Calculated properties

[HSE06@PBE] tetragonal silver thiogallate, (110)-oriented surface, 7.9 Å thick: electron affinity = 3.9 eV
[DFT (PBEsol)] HfZr2N3 (space group Immm, No. 71): mean distance from Zr to its 6 nearest neighbours = 2.280 Å
[PBEsol+D3(BJ)] BiSbTe3 (space group R3m), sheet, 2 layers: computed band gap = 0.5 eV
[rSCAN] ordered AlAs0.5P0.5 (space group P3m1, No. 156), (11-20)-oriented surface, 9.8 Å thick: computed smallest direct gap = 2.075 eV
[DFT (r2SCAN)] B1 tantalum monocarbide, (110)-oriented surface, 4.7 Å thick (remark: doubtful: the k-mesh, or the interpolation on it, may be too coarse): density of states within about 0.2 eV of the Fermi level = 0.620 states/eV per atom
[PET-OMat-S (machine-learned potential)] Mo2CB (space group R-3m, No. 166), C_i[0], vs. pure elements, 28 atoms/cell: formation energy = 1.4 eV
[DFT (PBE)] AuCuO (space group Cmme, No. 67): lattice constant a = 6.263 Å, lattice constant b = 6.845 Å, lattice constant c = 4.386 Å
[DFT (r2SCAN)] Au2SiPSb (space group Amm2, No. 38): computed band gap = 0.0 eV
[DFT (PBEsol)] zincblende gallium(III) arsenide (space group F-43m, No. 216), Ga_As[0], 32-atom simulation cell, As-rich chemical potentials: formation energy = 2.7 eV
[DFT (PBE)] face-centered cubic elemental silver: bulk modulus = 89 GPa; vs observed: bulk modulus 104 GPa (300 K)
[DFT (r2SCAN)] ordered Ge1.5Si1.5N4 (space group P-6, No. 174), N_Ge[0], simulation box of 28 atoms: mean outward shift of the defect site's first shell of neighbours = -0.185 Å, largest shift of a host atom = 0.340 Å
[DFT (PBE)] BaSr3Si8 (space group R32): bulk modulus = 57 GPa
[MACE-MPA-0+D3(BJ) (machine-learned potential)] SrPbTi2O6 (space group P4mm, No. 99): volume = 12 Å³/atom
[DFT (r2SCAN)] MgSi (space group P-1, No. 2): volume = 19 Å³/atom
[r2SCAN+D3(BJ)] Al3PAsSb (space group Cm, No. 8), Vac_Al[0] (next to 1 As, 1 P and 2 Sb), vs. pure elements, 54 atoms/cell (remark: doubtful: it includes the strain energy of another functional's geometry): formation energy = 3.3 eV
[DFT (PBEsol)] alpha-germanium monotelluride, (11-20)-oriented surface, 12.7 Å thick: ionization energy = 4.7 eV
[vdW-DF-C09] TiIrO4, (100) slab, thickness ≈ 10 Å, indexed as {110} in the underlying tetragonal cell, S substituted for the outermost O: work function = 6.2 eV
[DFT (PBEsol)] Si2CGe (space group P3m1, No. 156): density of states within about 0.4 eV of the Fermi level = 0.229 states/eV per atom
[DFT (LDA)] ordered Sn0.5Ge0.5S0.5Te0.5 (space group R3m, No. 160), (11-20)-oriented surface, 8.3 Å thick: electron affinity = 4.3 eV
[r2SCAN+rVV10] boron nitride (space group P-6m2, No. 187), Vac_N[0] (site 1 of 2), simulation box of 36 atoms: net spin moment of the cell = 1 μB, largest spin moment on one atom = 0.103 μB
[rev-vdW-DF2] palladium selenite (space group P2_1/m, No. 11): mean electron effective mass = 1.80 m_e
[DFT (r2SCAN)] ZrSnS2Te2, freestanding sheet: density of states within about 0.4 eV of the Fermi level = 0.226 states/eV per atom
[MACE-MPA-0+D3(BJ) (machine-learned potential)] ordered W0.5Mo0.5Se1.5Te0.5 (space group P3m1, No. 156), Te_W[0], vs. pure elements, 24 atoms/cell: formation energy = 3.4 eV
[DFT (r2SCAN)] HfZr2CN2 (space group P3m1), neutral N vacancy (next to 6 Zr), 24-atom cell: density of states within about 0.4 eV of the Fermi level = 0.278 states/eV per atom
[DFT (r2SCAN)] Zn3Sn (space group Pmmn, No. 59), Ga_Zn (next to 3 Sn and 7 Zn), 8.33% Ga substitution (remark: doubtful: the cells may differ in a second way, such as a distortion that only some of them made, so their differences needn't come from the stated change): density of states within about 0.4 eV of the Fermi level = 0.316 states/eV per atom
[DFT (PBEsol)] 1T-lithium titanium disulfide, As_S, 5.56% As substitution: lattice constant a = 3.399 Å, lattice constant c = 6.196 Å, mean distance from the doped site to its 6 nearest neighbours = 2.541 Å, change in volume per atom = 0.929 %
[HSE06+D3(BJ)] indium monoselenide (space group R3m, No. 160), freestanding sheet, layer number N = 1: computed band gap = 2.5 eV; vs observed: InSe (R3m): band gap 1.48 eV (nanostructure, 5 layers, 300 K, Photoluminescence)
[DFT (PBE)] ordered SrClBr0.5I0.5 (space group R3m, No. 160), (11-20)-oriented surface, 9.6 Å thick: electron affinity = 2.8 eV
[DFT (PBEsol)] nickel (space group Fm-3m, No. 225), (111)-oriented surface, 4.0 Å thick: mean distance to the nearest neighbour = 2.405 Å, distance between the film's outermost nuclei = 1.946 Å, shortest distance between two atoms = 2.405 Å
[DFT (r2SCAN)] Zr2TaC2N (space group I4/mmm, No. 139), H_i[0], simulation box of 30 atoms: density of states within about 0.4 eV of the Fermi level = 0.251 states/eV per atom
[DFT (PBE)] cubic aluminium phosphide, (110)-oriented surface, 17.5 Å thick: surface energy = 0.9 J/m2
[DFT (PBEsol)] ordered AlP0.4As0.6 (space group Imm2, No. 44), (100)-oriented surface, 7.9 Å thick: mean distance to the nearest neighbour = 2.375 Å, distance between the film's outermost nuclei = 6.535 Å, shortest distance between two atoms = 2.331 Å